| formula | space group | case | functional | remark | result | lab value |
|---|---|---|---|---|---|---|
| Hf4Zr2GaBi2 | Amm2 | - | HSE06 | - | formation energy per atom -0.5 eV per atom | - |
| orthorhombic Zn8SSe2Te5 | Pmm2 | - | GAM | - | electron effective mass 0.11 m0 | - |
| orthorhombic CdCu2ZnO4 | Cmmm | - | SevenNet-0 (machine-learned potential) | - | softest optical mode frequency at q = 0 (negative if unstable) -289.1 cm^-1 | - |
| hexagonal ZrTaAl | P63/mmc | - | PET-OMAD-S (machine-learned potential) | without LO-TO splitting | ω_max(Γ) 333 cm^-1 | - |
| hexagonal Mn5Ge | P-62m | - | HISS | - | theoretical bandgap energy 0.0 eV | - |
| monoclinic Sc2GeS4 | C2/m | - | PBEsol | - | formation energy per atom -1.5 eV per atom | - |
| rhombohedral Pb5Cd2Se2Te5 | R3m | - | PBEsol | - | theoretical bandgap energy 0.2 eV | - |
| trigonal Cu4Al3Sn3 | P3m1 | - | MACE-MPA-0 (machine-learned potential) | - | C44 32.52 GPa; Hill-averaged Poisson ratio 0.340; speed of sound (longitudinal, polycrystalline) 4.208 km/s; shear sound speed (polycrystalline) 2.071 km/s; Debye temperature from elastic constants 261.6 K | - |
| D019 MoCo3 | P63/mmc | (0001)-plane biaxial strain: +0.5% | PBEsol | - | magnetization M 0.2 Bohr magnetons per atom | - |
| monoclinic InSnS3 | C2/m | - | r2SCAN+D3(BJ) | - | ⟨d⟩ from the Sn site to its 4 NNs 2.412 Å | - |
| tetragonal Mg4ZnSeTe4 | I-4m2 | - | vdW-DF2 | - | V/N 33 A^3/atom | - |
| triclinic C54H58Si2 | P-1 | - | HSE06+D3(BJ) | doubtful | electron effective mass 1.59 m0 | - |
| cubic GeTe | Fm-3m | at a pressure of 2 GPa | HSEsol | doubtful: the result may have an error that comes from the set-up or the analysis | V/N 25 A^3/atom | GeTe (Fm-3m) at ambient pressure: volume = 27.27 Å³/atom (diffraction) |
| tetragonal NaNbWO6 | P-421m | (001)-plane biaxial strain: +1% | HSE06 | - | (001) out-of-plane strain -0.849 % | - |
| AgCu5P | P4/mmm | - | LAK | - | DOS near EF (about ±0.2 eV) 0.305 states/eV per atom | - |
| B8 BaO | - | (10-10)-plane biaxial strain: -2% | PBEsol | doubtful: two programs disagree under PBEsol | orientationally averaged effective hole mass (harmonic average) 0.764 m0 | - |